| crystal | space group | system | observed | method | remark | result |
|---|---|---|---|---|---|---|
| L10 PdAu | - | - | PdAu (alloy, Fm-3m): resistivity = 23.53 μΩ cm (293 K, recommended value from a critical evaluation of measurements) | r2SCAN meta-GGA | - | ρ(300 K) 3 μΩ-cm |
| β-cristobalite SiO2 | I-42d | -1.5% biaxial strain in the (001) plane | unstrained SiO2 (amorphous, fused silica): bulk modulus = 37 GPa (approximate value) | DFT (PBEsol) | - | bulk modulus B 25 GPa |
| B1 barium sulfide | - | +1.6% isotropic strain within the (001) plane | - | PBE+D3(BJ) | - | softest optical mode frequency at q = 0 (negative if unstable) 134.6 cm⁻¹ |
| rhombohedral lithium hexafluorotantalate (LiTaF6) | #148 | - | - | DFT (PBEsol) | - | softest optical mode frequency at q = 0 (negative if unstable) 21.38 cm⁻¹ |
| cubic AgCd | #221 | - | - | r2SCAN meta-GGA | without LO-TO splitting | top zone-centre optical mode 130 cm⁻¹ |
| cubic LaZn | #221 | under 6 GPa pressure | - | DFT-LDA | - | DOS within ~0.2 eV of E_F 0.904 states/eV per atom; mean magnitude of the group velocity on the Fermi surface 5.089 10⁵ m/s |
| trigonal YScAlN3 | #156 | -1% isotropic strain within the (0001) plane | - | GW (G₀W₀@PBE) | - | theoretical smallest valence-to-conduction band gap at the same k-point 2.244 eV |
| TaWN | P4/nmm | - | - | DFT-LDA | - | mean atomic volume 12 Å3/atom |